formula & space group & lab value & theory & remark & calculated band gap [eV] \\
\hline
Ba5OS4 & R-3m & - & r²SCAN & - & 2.52 \\
Mn2Rh & Cmcm, no. 63 & - & r²SCAN+rVV10 & - & 0.00 \\
Föppl-structure lithium peroxide & - & optical gap = 3.0 eV (powder, 295 K, UV/Vis diffuse reflectance) & an optimally tuned hybrid & - & 6.90 \\
Rb2Ag2HfSe4 & C222, no. 21 & - & an optimally tuned hybrid with spin-orbit coupling & - & 3.22 \\
thortveitite-type Cd2As2O7 & C2/m & - & r²SCAN+rVV10 & - & 2.44 \\
CaV4O9 & P4/n & - & HSE & - & 3.98 \\
Pb8Ti7WO24 & Pm-3m, no. 221 & - & HSE & - & 0.00 \\
tribarium tungstate (Ba3WO6) & Fm-3m, no. 225 & - & HSE & - & 4.11 \\
wurtz-stannite copper zinc silicon sulfide & - & band gap = 3.25 eV (orthorhombic, wurtzite-derived) & HSE & - & 2.68 \\
HoScO3 & Pnma & HoScO3 (Pnma): optical gap = 5.95 eV (extrapolated as a direct gap, at an unstated temperature, by spectroscopic ellipsometry, on a film) & r²SCAN & 4f levels left out & 5.12 \\
Ba6HfO8 & Fm-3m, no. 225 & - & DD-r²SCANH with spin-orbit coupling & - & 4.76 \\
ordered Cs0.25Na0.75Li3GeO4 & I4/m, no. 87 & - & DD-r²SCANH with spin-orbit coupling & - & 7.92 \\